DFT results

ordered Zr$_{0.4}$Ti$_{0.6}$N (R-3m), +2% uniaxial strain along [1-100] | PBE | strain averaged over the two transverse directions -0.495 %
NbRhCoAg (Pmmm), +2% biaxial strain in the (001) plane | PBEsol | atomic volume 14.4 Å³/atom
ordered InGa$_{0.5}$Al$_{0.5}$O$_3$ (P-6m2), +1% biaxial strain in the (0001) plane | PBEsol | E$_{strained}$ − E$_{unstrained}$ 2.100 meV/atom | ⟨σ$_∥$⟩ (tension positive) 2.863 GPa
MoN (P6$_3$/mmc), +1% biaxial strain in the (0001) plane | PW91 | near-Fermi-level density of states (DOS, window half-width ≈ 0.2 eV) 0.379 states/eV per atom
YCl, nanosheet, -1.2% biaxial strain in its plane | PBE | E$_{vac}$ − E$_F$ 4.91 eV
purple plague (AuAl2) (Fm-3m), at 1.5 GPa | rSCAN | atomic volume 17.9 Å³/atom [measured: AuAl2 (Fm-3m) at ambient pressure: volume 18.00 Å³/atom (diffraction)]
rhombohedral BaTiO$_3$, +3% biaxial strain in the (0001) plane | PBEsol | ⟨σ$_∥$⟩ (tension positive) 8.121 GPa
spinel Y2CdS4 (Fd-3m) | PBE | formation enthalpy -1.69 eV/atom
zinc-blende HfC, +1.2% uniaxial strain along [111] | rev-vdW-DF2 | atomic volume 15.6 Å³/atom
InH2F (P4/mmm) | SCAN | near-Fermi-level density of states (DOS, window half-width ≈ 0.2 eV) 0.058 states/eV per atom
MnCo$_6$Pt (P4/mmm), +1.5% biaxial strain in the (100) plane | PBE+rVV10L | largest local magnetic moment (spin contribution) 2.225 μB
Pt2GeSi (Pmc21) | PBEsol | near-Fermi-level density of states (DOS, window half-width ≈ 0.2 eV) 0.235 states/eV per atom
Nb2AsP (Imm2), -0.5% uniaxial strain along [100] | PBE | E$_{strained}$ − E$_{unstrained}$ 0.272 meV/atom | σ (uniaxial, tension positive) -1.108 GPa
fluorite-type Al$_2$Cu, started as Fm-3m | SCAN | calculated electronic band gap 0.00 eV [measured: Al2Cu (Al2Cu type, I4/mcm): band gap 0 eV (a metal, no gap)]
ordered Si$_{2.5}$Sn$_{0.5}$C$_2$ (R3m), at 15 GPa | PBEsol | near-Fermi-level density of states (DOS, window half-width ≈ 0.2 eV) 0.264 states/eV per atom
Ga4Cl7 (R-3m), at 6 GPa | PBEsol | atomic volume 21.0 Å³/atom